DFT results

Q: What does GGA-PBEsol give for BeCs4P2 (R-3m) (remark: without LO-TO splitting)?
A: The maximum zone-center phonon frequency (no LO-TO splitting) is 850 cm-1.

Task: estimate the CHGNet 0.3.0 (machine-learned potential) result for Ir3Ru2NiSc6 (C2/m) (+3% uniaxial deformation along [010]) (remark: without LO-TO splitting).
Answer: maximum zone-center phonon frequency (no LO-TO splitting) 188 cm-1

Q: What does r²SCAN give for Pb3CdSe3Te (R3m) (remark: without LO-TO splitting)?
A: The maximum zone-center phonon frequency (no LO-TO splitting) is 150 cm-1.

Q: What does r²SCAN give for TiP (Fm-3m) (lattice parameters set to AlP values) (remark: without LO-TO splitting)?
A: The maximum zone-center phonon frequency (no LO-TO splitting) is 310 cm-1.

Task: estimate the GGA-PBEsol result for In4P2AsSb (P3m1) (remark: without LO-TO splitting).
Answer: maximum zone-center phonon frequency (no LO-TO splitting) 310 cm-1

Task: estimate the GGA-PBEsol result for CdMg3S3Se (Pmm2) (remark: without LO-TO splitting).
Answer: maximum zone-center phonon frequency (no LO-TO splitting) 376 cm-1

Task: estimate the HSE result for B20 RuSi (+1.5% uniaxial deformation along [001]) (remark: without LO-TO splitting).
Answer: maximum zone-center phonon frequency (no LO-TO splitting) 458 cm-1

Q: What does rVV10 give for Zr3Se5Te (P3m1) (remark: without LO-TO splitting)?
A: The maximum zone-center phonon frequency (no LO-TO splitting) is 242 cm-1.

Q: What does rVV10 give for ReHf2S3Te3 (P3m1) (remark: without LO-TO splitting)?
A: The maximum zone-center phonon frequency (no LO-TO splitting) is 298 cm-1.

Task: estimate the SevenNet-0 (machine-learned potential) result for Cu4PdSr (F-43m) (remark: without LO-TO splitting).
Answer: maximum zone-center phonon frequency (no LO-TO splitting) 270 cm-1

Task: estimate the HSE result for AlZn2CaSi (Imm2) (remark: without LO-TO splitting).
Answer: maximum zone-center phonon frequency (no LO-TO splitting) 365 cm-1

Task: estimate the r²SCAN result for ThLi2Br2I4 (C2/m) (remark: without LO-TO splitting).
Answer: maximum zone-center phonon frequency (no LO-TO splitting) 276 cm-1

Q: What does r²SCAN give for HfSnSi2O8 (I-4m2) (remark: without LO-TO splitting)?
A: The maximum zone-center phonon frequency (no LO-TO splitting) is 1018 cm-1.

Task: estimate the LDA result for SiGeCl4 (Pmn21) (+2% biaxial strain in the (100) plane) (remark: without LO-TO splitting).
Answer: maximum zone-center phonon frequency (no LO-TO splitting) 606 cm-1

Task: estimate the PET-OMAD-S+D3(BJ) (machine-learned potential) result for Ga4Se3S (Cm) (remark: without LO-TO splitting).
Answer: maximum zone-center phonon frequency (no LO-TO splitting) 326 cm-1
In the lab, Ga4Se3S (alloy, P-6m2) shows a highest zone-centre phonon of 324.9 cm⁻¹ (300 K, Raman scattering).

Task: estimate the PBEsol+D3 result for Ag3Cs3P2 (R-3m) (remark: without LO-TO splitting).
Answer: maximum zone-center phonon frequency (no LO-TO splitting) 323 cm-1

Q: What does r²SCAN give for Zn2Ag (P-3m1) (lattice parameters set to PtZn2 values) (remark: without LO-TO splitting)?
A: The maximum zone-center phonon frequency (no LO-TO splitting) is 222 cm-1.

Q: What does LDA give for RbScS2 (R-3m) (on the lattice of RbYS2) (remark: without LO-TO splitting)?
A: The maximum zone-center phonon frequency (no LO-TO splitting) is 292 cm-1.

Q: What does r²SCAN give for Co2C (Pnnm) (-2.4% uniaxial deformation along [100]) (remark: without LO-TO splitting)?
A: The maximum zone-center phonon frequency (no LO-TO splitting) is 703 cm-1.

Q: What does HSE give for TaZr2N3 (Immm) (remark: without LO-TO splitting)?
A: The maximum zone-center phonon frequency (no LO-TO splitting) is 559 cm-1.

Q: What does r²SCAN give for ZnHgCdSe3 (Imm2) (remark: without LO-TO splitting)?
A: The maximum zone-center phonon frequency (no LO-TO splitting) is 202 cm-1.

Q: What does PET-OMat-S (machine-learned potential) give for KInS2 (P3m1) (remark: without LO-TO splitting)?
A: The maximum zone-center phonon frequency (no LO-TO splitting) is 274 cm-1.

Task: estimate the rVV10 result for HfSn4Se9Te (P3m1) (on the lattice of HfPt4Se9Te) (remark: without LO-TO splitting).
Answer: maximum zone-center phonon frequency (no LO-TO splitting) 245 cm-1

Q: What does r²SCAN give for Ni4PdCo (Cmmm) (+2.25% isotropic strain within the (001) plane) (remark: without LO-TO splitting)?
A: The maximum zone-center phonon frequency (no LO-TO splitting) is 271 cm-1.

Task: estimate the r²SCAN result for Zn2Ga2O5 (R3m) (-3% biaxial strain in the (10-10) plane) (remark: without LO-TO splitting).
Answer: maximum zone-center phonon frequency (no LO-TO splitting) 694 cm-1

Q: What does HSE give for PtSb2 (Pnnm) (remark: without LO-TO splitting)?
A: The maximum zone-center phonon frequency (no LO-TO splitting) is 211 cm-1.
Measurements on PtSb2 (Pa-3) find a highest zone-centre phonon of 202 cm⁻¹ (single crystal, 295 K, far-infrared reflectivity).

Task: estimate the HSE result for AlNiGe (F-43m) (remark: without LO-TO splitting).
Answer: maximum zone-center phonon frequency (no LO-TO splitting) 291 cm-1

Q: What does GGA-PBEsol give for Bi4MgO8 (P-1) (remark: without LO-TO splitting)?
A: The maximum zone-center phonon frequency (no LO-TO splitting) is 526 cm-1.

Task: estimate the GGA-PBEsol result for AlGaB2Sb4 (Pmm2) (+2% isotropic strain within the (001) plane) (remark: without LO-TO splitting).
Answer: maximum zone-center phonon frequency (no LO-TO splitting) 496 cm-1

Task: estimate the GGA-PBEsol result for InSbO4 (I-4) (remark: doubtful: it relaxed to a cell whose proportions differ from the given one's by over 8%; without LO-TO splitting).
Answer: maximum zone-center phonon frequency (no LO-TO splitting) 792 cm-1

Q: What does GGA-PBEsol give for AgLaO2 (P6_3/mmc) (remark: without LO-TO splitting)?
A: The maximum zone-center phonon frequency (no LO-TO splitting) is 625 cm-1.

Task: estimate the HSEsol+SOC result for SnTa2 (P6_3/mmc) (lattice parameters set to Ta2Al values) (remark: without LO-TO splitting).
Answer: maximum zone-center phonon frequency (no LO-TO splitting) 261 cm-1